Measurements on unstrained Sr2MnO4 (I4/mmm) find a volume of 12.80 Å³/atom (diffraction). According to SevenNet-l3i5 (machine-learned potential), K2NiF4-type Sr2MnO4 (-1.2% (100) biaxial strain) (remark: not the ground state) has a volume of 13 Å³/atom.
At the OFR2 level, Nb7V (I4/mmm) shows a volume of 17 Å³/atom.
Experimentally, Ni3Sn (P63/mmc) has a volume of 12.89 Å³/atom (diffraction). According to r2SCAN+rVV10, hexagonal Ni3Sn has a volume of 12 Å³/atom.
According to DFT (r2SCAN), CaSeO4 (calcium selenate) (I4_1/amd) has a volume of 14 Å³/atom.
According to DFT-PBEsol, Ag2TlGaO4 (P-3m1) has a volume of 14 Å³/atom.
At the hybrid DFT (HSE06) level, Mg6PtAg (I4/mmm) shows a volume of 19 Å³/atom.
At the rSCAN level, Mg2STe (P3m1) shows a volume of 28 Å³/atom.
At the DFT-PBEsol level, WPt5 (P-62m) (1.5 GPa) shows a volume of 15 Å³/atom.
At the DFT (r2SCAN) level, Sr2Y2O5 (C2/m) shows a volume of 16 Å³/atom.
At the DFT (r2SCAN) level, In5P2As3 (Cm) (1.5 GPa) shows a volume of 27 Å³/atom.
At the TM level, Ti2CuAg3 (P-6m2) (-0.75% (11-20) biaxial strain) shows a volume of 16 Å³/atom.
According to PET-MAD-S 1.6 (machine-learned potential), Pt3CdAg (P2/m) has a volume of 16 Å³/atom.
According to DFT (LDA), Nb3Ta2Mo (Amm2) has a volume of 17 Å³/atom.
At the DFT (LDA) level, Ru2IrNi2Al5 (P4mm) (+3% strain applied along the [100] axis) shows a volume of 13 Å³/atom.
At the MACE-MPA-0 (machine-learned potential) level, Pt3Se6S2 (P1) shows a volume of 21 Å³/atom.
According to DFT-PBEsol, TiNbNi (Fmmm) has a volume of 15 Å³/atom.
According to DFT-PBEsol, Ti3W3Al2C4 (P-3m1) has a volume of 12 Å³/atom.
According to DFT (r2SCAN), CaHgI2 (R-3m) has a volume of 43 Å³/atom.
According to DFT-PBEsol, TaNb2SiC4 (P3m1) has a volume of 13 Å³/atom.
According to DFT (r2SCAN), Ti2TaNbCu8 (C2/m) (-2% (010) biaxial strain) has a volume of 13 Å³/atom.
At the hybrid DFT (HSE06) level, SiGe (C2/m) shows a volume of 21 Å³/atom.
According to hybrid DFT (HSE06), BeZn4SSe4 (R3m) has a volume of 21 Å³/atom.
At the PET-MAD-S 1.6 (machine-learned potential) level, Y3AgAl5 (P-62m) shows a volume of 21 Å³/atom.
According to vdW-DF2, TaP (tantalum monophosphide) (I4_1md) (-0.8% (001) biaxial strain) has a volume of 17 Å³/atom.
At the DFT (r2SCAN) level, MgZn3O4 (P-4m2) shows a volume of 12 Å³/atom.
According to PET-OMAD-S (machine-learned potential), TiTaCu2 (Pmmm) has a volume of 14 Å³/atom.
According to hybrid DFT (HSE06), CsLaTi2O6 (C2/m) has a volume of 17 Å³/atom.
According to DFT (r2SCAN), MgZnPbSnTe4 (P2/m) has a volume of 29 Å³/atom.
According to PET-OMat-S (machine-learned potential), SrCa2Zn2Ga2 (R-3m) has a volume of 26 Å³/atom.
According to PET-MAD-S 1.6 (machine-learned potential), RbNa2As (Fm-3m) has a volume of 26 Å³/atom.
At the DFT (r2SCAN) level, CdAl4As4S (R3m) shows a volume of 23 Å³/atom.
According to DFT (r2SCAN), ScZrZn (P4/nmm) has a volume of 21 Å³/atom.